## PtAuS₂ (P2/m, no. 10)
r2SCAN results
mass density: 9.640 g/cc
mean nearest-neighbour distance: 2.330 Å
lattice constant a: 6.767 Å
b: 3.554 Å
unit cell dimension c: 7.346 Å
cell angle beta (conventional cell): 117.2 deg

## NaTbO₂ (Imma, no. 74)
PBEsol results
mass density: 6.643 g/cc
mean nearest-neighbour distance: 2.303 Å
lattice constant a: 6.687 Å
b: 9.650 Å
unit cell dimension c: 6.629 Å

## A15 Cr3Pt (Pm-3n)
r2SCAN results
remark: doubtful: a missing or small moment may come from starting with too little spin, or none
mass density: 11.70 g/cc
mean nearest-neighbour distance: 2.386 Å
lattice constant a: 4.636 Å
avg. NN distance at the Cr site (14 neighbors): 2.694 Å
experiment: a = 4.706 Å (diffraction)

## In3VO4 (Imm2)
PBEsol results
mass density: 5.326 g/cc
mean nearest-neighbour distance: 1.973 Å
lattice constant a: 5.737 Å
b: 7.646 Å
unit cell dimension c: 6.530 Å
average distance from the In site to its first coordination shell: 2.460 Å

## Co2Ir4GaAl (P4/mmm)
PBEsol results
mass density: 15.59 g/cc
mean nearest-neighbour distance: 2.570 Å
lattice constant a: 4.198 Å
unit cell dimension c: 5.942 Å
avg. NN distance at the Co site (8 neighbors): 2.572 Å

## Sr4TiCoO8 (Cmmm), at 8 GPa
r2SCAN results
remark: doubtful: the cells may be in different spin or electronic states, so their differences needn't come from the stated change
mass density: 5.605 g/cc
mean nearest-neighbour distance: 2.044 Å
change in cell volume: -5.244 %

## Cu₂Zn₂SSe₃ (Cmmm, no. 65)
r2SCAN results
mass density: 6.382 g/cc
mean nearest-neighbour distance: 2.538 Å
lattice constant a: 7.314 Å
b: 10.28 Å
unit cell dimension c: 3.648 Å
avg. NN distance at the Zn site (6 neighbors): 2.579 Å

## TiTaCo₄Ir₂ (Pmm2, no. 25)
PBEsol results
mass density: 14.18 g/cc
mean nearest-neighbour distance: 2.540 Å
lattice constant a: 3.701 Å
b: 3.713 Å
unit cell dimension c: 7.232 Å
avg. NN distance at the Ir site (12 neighbors): 2.633 Å

## SrEuAg4Sn4 (P4mm)
PBEsol results
mass density: 7.844 g/cc
mean nearest-neighbour distance: 2.864 Å
lattice constant a: 4.548 Å
unit cell dimension c: 11.73 Å
average distance from the Ag site to its first coordination shell: 2.769 Å

## Sr₅Se₂S₂Te (Immm, no. 71)
HSE06 results
mass density: 4.236 g/cc
mean nearest-neighbour distance: 3.074 Å
lattice constant a: 4.422 Å
b: 6.301 Å
unit cell dimension c: 22.16 Å
avg. NN distance at the Sr site (6 neighbors): 3.139 Å

## Mg5S2SeTe2 (Cm)
HSE06 results
mass density: 3.159 g/cc
mean nearest-neighbour distance: 2.536 Å
lattice constant a: 14.13 Å
b: 4.269 Å
unit cell dimension c: 10.46 Å
cell angle beta (conventional cell): 120.0 deg

## Fe₄CoSn₄ (I4/m, no. 87)
r2SCAN results
mass density: 7.535 g/cc
mean nearest-neighbour distance: 2.530 Å
lattice constant a: 9.568 Å
unit cell dimension c: 3.645 Å
avg. NN distance at the Sn site (6 neighbors): 2.768 Å

## GaAl₂Sb₃ (P3m1, no. 156)
PBEsol results
mass density: 4.650 g/cc
mean nearest-neighbour distance: 2.659 Å
lattice constant a: 4.350 Å
unit cell dimension c: 10.65 Å
avg. NN distance at the Sb site (4 neighbors): 2.664 Å

## Cd4Te3Se (P-43m), +0.8% biaxial strain in the (001) plane
r2SCAN results
mass density: 5.605 g/cc
mean nearest-neighbour distance: 2.750 Å
shortest Se–neighbor distance in the first coordination shell: 2.700 Å
longest center-to-vertex distance in the Se coordination polyhedron: 2.700 Å
εzz (z normal to the (001) plane): -1.111 %

## Ag₃TeSe₄ (Imma, no. 74)
r2SCAN results
mass density: 7.222 g/cc
mean nearest-neighbour distance: 2.798 Å
lattice constant a: 7.933 Å
b: 11.22 Å
unit cell dimension c: 7.929 Å

## MgNiAg₄Si₂S₈ (Amm2, no. 38)
r2SCAN results
mass density: 4.128 g/cc
mean nearest-neighbour distance: 2.257 Å
lattice constant a: 7.659 Å
b: 7.428 Å
unit cell dimension c: 11.70 Å
avg. NN distance at the Ni site (4 neighbors): 2.310 Å

## PdGaBr₆ (P-1, no. 2)
r2SCAN results
mass density: 5.175 g/cc
mean nearest-neighbour distance: 2.486 Å
lattice constant a: 6.379 Å
b: 6.403 Å
unit cell dimension c: 6.835 Å
average distance from the Br site to its first coordination shell: 2.541 Å

## Pd₅Ni₄ (C2/m, no. 12)
PBEsol results
mass density: 11.01 g/cc
mean nearest-neighbour distance: 2.591 Å
lattice constant a: 8.343 Å
b: 3.692 Å
unit cell dimension c: 7.917 Å
cell angle beta (conventional cell): 108.4 deg

## Cr₃FeAl₄ (P4/mmm, no. 123)
PBEsol results
remark: not the ground state
mass density: 5.094 g/cc
mean nearest-neighbour distance: 2.552 Å
lattice constant a: 2.974 Å
unit cell dimension c: 11.79 Å
avg. NN distance at the Cr site (14 neighbors): 2.757 Å

## CdInBiTe (R3m)
PBEsol results
mass density: 6.474 g/cc
mean nearest-neighbour distance: 2.859 Å
lattice constant a: 4.677 Å
unit cell dimension c: 22.90 Å
avg. NN distance at the Bi site (4 neighbors): 2.870 Å

## W₆IrRh (Pm-3, no. 200)
r2SCAN results
mass density: 18.75 g/cc
mean nearest-neighbour distance: 2.564 Å
lattice constant a: 4.984 Å
avg. NN distance at the W site (14 neighbors): 2.896 Å

## Nb₂VS₄Te₂ (P3m1, no. 156)
r²SCAN+D3(BJ) results
mass density: 5.257 g/cc
mean nearest-neighbour distance: 2.547 Å
lattice constant a: 3.393 Å
unit cell dimension c: 19.65 Å
avg. NN distance at the Nb site (6 neighbors): 2.486 Å

## In₂SnSe (Pmn2₁, no. 31)
r2SCAN results
mass density: 5.344 g/cc
mean nearest-neighbour distance: 2.765 Å

## Tl₂CuNiCl₆ (P-3m1, no. 164)
r2SCAN results
mass density: 5.173 g/cc
mean nearest-neighbour distance: 2.605 Å
lattice constant a: 6.853 Å
unit cell dimension c: 5.870 Å
avg. NN distance at the Tl site (12 neighbors): 3.503 Å

## Mo4Rh3Ni3 (P3m1)
PBEsol results
mass density: 10.66 g/cc
mean nearest-neighbour distance: 2.592 Å
lattice constant a: 2.693 Å
unit cell dimension c: 21.55 Å
avg. NN distance at the Rh site (12 neighbors): 2.648 Å

## FeIr₂Ga₃ (P4/mmm, no. 123)
PBEsol results
mass density: 13.84 g/cc
mean nearest-neighbour distance: 2.537 Å
lattice constant a: 2.959 Å
unit cell dimension c: 8.900 Å
avg. NN distance at the Ir site (8 neighbors): 2.610 Å

## Mg₃NbIr₄ (I4₁/amd, no. 141)
r2SCAN results
mass density: 12.89 g/cc
mean nearest-neighbour distance: 2.686 Å
lattice constant a: 6.229 Å
unit cell dimension c: 12.41 Å

## NiAl₂S₄ (C2/m, no. 12)
PBEsol results
remark: not the ground state; doubtful
mass density: 3.619 g/cc
mean nearest-neighbour distance: 2.324 Å
lattice constant a: 12.20 Å
b: 3.493 Å
unit cell dimension c: 5.875 Å
cell angle beta (conventional cell): 117.9 deg

## Mn13Co2 (C2/m)
r2SCAN results
remark: doubtful
mass density: 6.785 g/cc
mean nearest-neighbour distance: 2.591 Å
lattice constant a: 11.29 Å
b: 3.827 Å
unit cell dimension c: 9.637 Å
cell angle beta (conventional cell): 102.0 deg

## VFeCo₆ (P-6m2, no. 187)
PBEsol results
remark: doubtful
mass density: 9.073 g/cc
mean nearest-neighbour distance: 2.443 Å
lattice constant a: 4.942 Å
unit cell dimension c: 3.984 Å
avg. NN distance at the Fe site (12 neighbors): 2.460 Å

## CaCdZn₂O₄ (P3m1, no. 156)
r2SCAN results
mass density: 5.013 g/cc
mean nearest-neighbour distance: 2.049 Å
lattice constant a: 3.456 Å
unit cell dimension c: 11.12 Å
avg. NN distance at the Ca site (4 neighbors): 2.184 Å

## Al₇Mn₃ (P3m1, no. 156)
r2SCAN results
mass density: 3.854 g/cc
mean nearest-neighbour distance: 2.705 Å
lattice constant a: 2.825 Å
unit cell dimension c: 22.05 Å
avg. NN distance at the Al site (12 neighbors): 2.798 Å